Computed values

| compound | space group | method | largest spin moment on one atom [μB] | measured |
|---|---|---|---|---|
| ScVP2O8 | C2/m, #12 | PBEsol | 1.450 | - |
| rhombohedral BiFeO3 | - | PBEsol | 3.610 | ordered moment = 4.11 μB (rhombohedrally distorted perovskite, single crystal, for Fe) |